Computed values

At the DFT (r2SCAN) level, a (001) slab of Ir2KO4 (P21/m) shows a surface energy σ of 0.41 J m⁻². According to HSEsol, monoclinic LaTaO4 (P21/c) has a V/N of 13.3 Å3/atom. Measurements on LaTaO4 (P21/c) find a volume of 13.63 Å³/atom (diffraction). According to DFT (r2SCAN), Ag2ZnSiS4 (Pc) has a mass per unit volume of 4.36 g/cm3, an energy relative to the most stable decomposition products of -16 meV per atom and a cohesive energy E_c of 3.56 eV per atom. Experiment gives Ag2ZnSiS4 (Pc) a density of 4.366 g/cm³ (monoclinic, calculated from X-ray cell). At the DFT (r2SCAN) level, Re2AuPdN4 (Pmma) shows a V/N of 11.4 Å3/atom. At the DFT (r2SCAN) level, La4Si4O13 (P-1) shows an E_form of -3.38 eV per atom. At the DFT (r2SCAN) level, Si6O25P5 (P1) shows an E_form of -2.58 eV per atom. At the r2SCAN+U level, Co7MnAu8O16 (C2/m) shows a mass per unit volume of 10.70 g/cm3, an energy relative to the most stable decomposition products of 18 meV per atom and a N(E_F) of 0.02 per eV per atom. According to r2SCAN+rVV10, Ga2ScLuSrOS6 (P312) has a V/N of 22.8 Å3/atom. According to r2SCAN+rVV10, the (110) surface of Li2PtSb (F-43m) has a work function Φ of 4.14 eV. At the DFT (r2SCAN) level, Ti9Mg7Cu2N18 (C2/m) shows an E_form of -1.34 eV per atom. According to DFT-PBEsol, FeMg (P6/mmm) has a V/N of 16.1 Å3/atom. According to DFT (r2SCAN), a (100) slab of Cu3Li (I4/mmm) has a surface energy σ of 1.29 J m⁻². According to r2SCAN+rVV10, BaLa5Al2O2 (P4/mmm) has a bulk elastic modulus of 64 GPa. At the DFT (r2SCAN) level, Hg4Cu11Ge5Te20 (I-42m) shows a shear modulus of 22 GPa and a Young's modulus E of 58 GPa. At the DFT (r2SCAN) level, a (0001) slab of Be3CoTi4 (R-3m) shows a surface energy σ of 2.47 J m⁻². At the DFT-PBEsol level, Ta3TiLa2N8 (Cm) shows a mass per unit volume of 9.64 g/cm3, an energy relative to the most stable decomposition products of 20 meV per atom and a N(E_F) of 0.08 per eV per atom. At the G₀W₀@r2SCAN level, Ti2CaO5 (Pmmn) shows a theoretical G₀W₀ quasiparticle band gap of 5.54 eV. According to DFT (r2SCAN), Ru3Sc2Si (R-3m) (remark: the magnetic order is undecided) has a magnetic moment of 0.00 Bohr magnetons per atom. According to DFT (LDA), GaRu3 (C2/m) has a magnetic moment of 0.00 Bohr magnetons per atom. According to a fit to the RPA's screening (on r2SCAN's bands), K4Li2Ba3Mg3H18 (P-3m1) has a range-separation parameter of the model dielectric function of 1.18 Å⁻¹. At the r2SCAN+rVV10 level, Ba6AgS5 (P-3m1) shows a V/N of 33.5 Å3/atom. At the DFT (r2SCAN) level, a (001) slab of Sn4Cu4Zr3 (I-42m) shows a surface energy σ of 1.35 J m⁻². At the hybrid DFT (HSE06) level, CF (P-3m1) shows a theoretical E_g^dir of 4.69 eV. At the DFT (r2SCAN) level, a (121) slab of Co2VB4 (Immm) (spin-unpolarized) shows a surface energy σ of 2.58 J m⁻².